First-principles data

Formula	Space group	System	experiment	Method	Remark	Result
BaSn2O3	P4/nmm, no. 129	-	-	DFT-LDA	-	N(E) within ~0.4 eV of EF 0.192 states/eV per atom
ordered Hf0.75Zr0.25S1.5Se0.5	Cm, no. 8	(100) biaxial strain, ε = +2.4%	-	PBE+D3(BJ)	-	volume 23.2 Å3/atom
GeSi5N8	I-4	-1% uniaxial strain along [110]	-	PET-MAD-S 1.6 (machine-learned potential)	-	volume 9.8 Å3/atom
Pd3Ni3GeSi2	P-6, no. 174	(0001) biaxial strain, ε = +2.4%	-	WC	-	calculated band gap 0.00 eV
FePd2Pt	Pmmm, no. 47	+1.6% uniaxial deformation along [010], cell otherwise fixed	-	GGA-PBEsol	-	average distance from each atom to its closest neighbor 2.673 Å; minimum first-shell distance around Pt 2.702 Å; longest Pt–neighbour distance in the first coordination sphere 2.752 Å
hexagonal close-packed yttrium	-	biaxially strained by +2.4% in the (0001) plane, cell otherwise fixed	-	GGA-PBEsol	-	lowest zone-center optical phonon frequency (negative if imaginary) 92.33 cm⁻¹
fluorite-type barium chloride	-	+0.75% uniaxial deformation along [001]	-	r²SCAN	doubtful	hole effective mass (harmonic mean over directions) 1.262 mₑ
ordered AlSb0.5As0.5	Pmn2_1, no. 31	-	-	DFT-LDA	without LO-TO splitting	highest-frequency Γ mode without LO–TO splitting 364 cm⁻¹
Ga4PAsSb2	Pm	-	-	MS2	-	calculated minimum direct band gap 0.192 eV
LaAsTe	Pnma, no. 62	(001) biaxial strain, ε = +3.6%	unstrained LaAsTe (Pnma): volume = 28.05 Å³/atom (153 K, diffraction)	GGA-PBE	-	volume 30.2 Å3/atom
LaIrSi-type BaPtAs	-	-	-	GGA-PBEsol	-	N(E) within ~0.4 eV of EF 0.424 states/eV per atom
SiC	P-6m2	-	SiC (alpha, wurtzite, P63mc): electron mass = 0.6 m_e (300 K)	rev-vdW-DF2	-	electron effective mass 0.38 mₑ
Ta5C3	P6_3/mcm, no. 193	-	-	GGA-PBEsol	-	lowest zone-center optical phonon frequency (negative if imaginary) -241.8 cm⁻¹
Ba2ZrSnO6	P4/mmm, no. 123	-	-	GGA-PBEsol	-	volume 14.3 Å3/atom
In3AlP4	I-43m	-	-	DFT-LDA	-	volume 18.9 Å3/atom
Ba3Ti2SnO9	Cmmm, no. 65	(001) biaxial strain, ε = -1%	-	rigid-ion Morse (force field)	-	energy relative to the unstrained structure 2.093 meV atom⁻¹; ⟨σ∥⟩ (tension positive) -2.586 GPa
Ti2CdPb	Pmmm	-	-	WC	-	N(E) within ~0.2 eV of EF 0.831 states/eV per atom; Fermi-surface average of vF 3.121 10⁵ m/s; isotropic shear modulus μ (Hill approximation) 48.09 GPa; Young's modulus (Voigt–Reuss–Hill average) 124.6 GPa; Poisson's ratio (Voigt–Reuss–Hill average) 0.296; aggregate compressional wave velocity VP 4.299 km/s
SrGa2 (strontium digallide)	P6/mmm, no. 191	-	-	r²SCAN	-	elastic stiffness constant C13 17.88 GPa; elastic stiffness constant C33 76.20 GPa; elastic stiffness constant C44 29.48 GPa; Poisson's ratio (Voigt–Reuss–Hill average) 0.195; aggregate compressional wave velocity VP 4.438 km/s; transverse wave speed cT in a polycrystalline solid 2.732 km/s
LuInGa2O6	Cm, no. 8	-	-	GGA-PBE	-	average distance from the Lu site to its 6 nearest neighbors 2.239 Å
NbPtSe2Te2	P2/m	at 1 GPa	-	PBE+D3(BJ)	-	N(E) within ~0.2 eV of EF 0.730 states/eV per atom
BTaO4	I41/amd	-	volume = 8.82 Å³/atom (diffraction)	GGA-PBEsol	-	volume 8.8 Å3/atom
MnPd2	Pnma	+1.5% uniaxial strain along [001]	-	GGA-PBEsol	-	volume 14.3 Å3/atom
ordered In0.5Ga0.5P0.5Sb0.5	P3m1, no. 156	(0001) biaxial strain, ε = +1%	-	GGA-PBEsol	-	volume 27.3 Å3/atom
geikielite (magnesium titanate)	-	(0001) biaxial strain, ε = +2%	unstrained MgTiO3 (geikielite, R-3): a = 5.054, c = 13.905 Å (powder, 298 K, after cooling from 890 C, X-ray diffraction); unstrained MgTiO3 (rhombohedral, R-3): density = 3.84 g/cm³	GGA-PBE	-	a 5.198 Å; c-axis lattice parameter 13.85 Å; mass per unit volume 3.694 g/cm3; average distance from each atom to its closest neighbor 1.931 Å; minimum first-shell distance around Ti 1.890 Å; longest Ti–neighbour distance in the first coordination sphere 1.890 Å